DFT results

Compound, Symmetry, Case, Theory, Remark, Result, observed
rhombohedral C₆H₁₂N₃OP, R3m, at 4 gigapascals, rVV10, -, direction-averaged hole mass m_h (harmonic mean) 1.939 m_e, -
tetragonal V₃WFe₂, P4/mmm, at the lattice parameters of Ta₃WFe₂, GGA-PBEsol, doubtful, mean NN distance 2.679 angstrom; ⟨d⟩ from the V site to its 14 NNs 2.863 angstrom, -
cubic perovskite KMnCl₃, -, "ε_biax = -3% in the (111) plane, all other strains zero", PBEsol+U, -, highest spin magnetic moment among all atomic sites 4.501 Bohr magnetons; E_strain 12.16 meV atom⁻¹; ⟨σ_∥⟩ (tension positive) -2.770 GPa, "unstrained KMnCl3 (orthorhombic, Pnma): ordered moment = 3.78 μB (for Mn, 1.4 K)"
Tl4MnHfF12, R-3m, at 6 GPa, PET-OMat-S (machine-learned potential), -, cell volume per atom 15.8 A^3/atom, -
TaHf6, I4/mmm, -, LDA, doubtful, DOS within ~0.2 eV of E_F 1.569 states/eV per atom, -
rhombohedral ordered Hg₀.₄Cd₀.₆S₀.₈Te₀.₂, R3m, "ε_biax = +2.25% in the (101̄0) plane, all other strains zero", HSE, -, calculated band gap 0.00 eV, -
tetragonal Pt₂Ag₃, I4/mmm, -, mBEEF, -, formation energy 0.06 eV/atom, -
tetragonal BaAu₂P₂, I4/mmm, -, r²SCAN, -, formation energy -0.52 eV/atom, -
tetragonal CaY₂Pt₃, P4/mmm, -, PET-OMat-S (machine-learned potential), -, "C44 30.03 GPa; Poisson's ratio (Voigt–Reuss–Hill average) 0.333; longitudinal wave velocity of the polycrystalline aggregate 3.507 km/s; speed of sound (shear waves, polycrystal) 1.757 km/s; Debye temperature from elastic wave velocities 210.7 K", -
orthorhombic RuFeNi₄, Pmmm, -, SevenNet-0 (machine-learned potential), -, bulk elastic modulus 224 GPa, -
CoB, I41/amd, -1% biaxial strain in the (001) plane, r²SCAN, -, cell volume per atom 7.6 A^3/atom, unstrained CoB (Pnma): volume = 7.86 Å³/atom (diffraction)
Hf3Ta2SbN6, P3m1, -, MACE-MPA-0 (machine-learned potential), -, formation energy -1.10 eV/atom, -